| crystal | space group | theory | εs | observed |
|---|---|---|---|---|
| EuVO4 | I41/amd | r²SCAN and HSE06 | 15.1 | static permittivity 11.6 (polycrystal, microwave dielectric measurement) |
| TlMnAs3S6 | P31c, trigonal | r²SCAN and PBEsol+U | 14.4 | - |
| TlCr3S5 | C2/m, monoclinic | r²SCAN and HSE06 | 19.8 | - |
| KNa2AuO2 | Pnnm | DFT (r2SCAN) | 8.7 | - |
| Ca2Pd3O8 | R-3m, rhombohedral | DFT (r2SCAN) | 10.6 | - |
| ScNiAs | F-43m, cubic | DFT (r2SCAN) | 19.6 | - |
| Ga2MoO6 | P42/mnm | DFT (r2SCAN) | 48.5 | - |
| Mg14MnVO16 | P4/mmm | r²SCAN+U and HSE06 | 10.3 | - |
| Cr2ZrO8 | Pmn21, orthorhombic | DFT (r2SCAN) | 14.1 | - |
| BaMg2Al2N4 | Cm, monoclinic | DFT (r2SCAN) | 14.6 | - |
| Na2LiAlF6 | P21/c, monoclinic | DFT (r2SCAN) | 6.9 | - |
| Y3BiO3 | C2/m, monoclinic | DFT (r2SCAN) | 26.1 | - |
| CuNiF5 | P-1, triclinic | PBEsol+U | 8.7 | - |
| CaMg(TeO3)2 | C2/c | DFT (r2SCAN) | 8.7 | - |
| Ag3CrF6 | R-3c, rhombohedral | r²SCAN+U and HSE06 | 7.1 | - |
| BaGe(BO3)2 | R-3 | DFT (r2SCAN) | 9.7 | - |